Computed values

compound  space group  case  method  remark  calculated Eg [eV]  expt.
Sc₃Se₂S₂  C2/m  +1% biaxial strain in the (001) plane  HSE06 hybrid DFT  -  0.0  -
ScVO₄  C2/m  -  HSE06 hybrid DFT  -  3.8  ScVO4 (I41/amd): optical gap = 3.49 eV (77 K, lowest band of the luminescence excitation spectrum)
BeCdGe2As4  I-4  -  WC  -  0.3  -
InAsO₄  I4₁/a  -  r²SCAN+rVV10  -  2.2  -
NbAuB  P6̄2m  -  HISS  -  0.0  -
GaAlSTe₂  Cc  -  AK13  -  2.7  -
MgMnNi₄Au₂N₂  I4/mmm  -  r²SCAN+rVV10  not the ground state  0.0  -
Pt₅SiAs  P4/mmm  on the lattice of Ni5SiAs  HSE06 hybrid DFT  -  0.0  -
ordered PtS₀.₅Se₀.₅  P4̄m2  -2% uniaxial strain along [110]  r²SCANh  -  1.2  -
Ba₅Sb₂OTe  P4/mmm  -  N12  -  0.4  -
KRbTl2O2  Cm  -2.4% biaxial strain in the (010) plane, other dimensions held  HSE06 hybrid DFT  -  1.9  -
chalcopyrite MgSnAs2  I-42d  -  DFT-LDA  -  0.5  -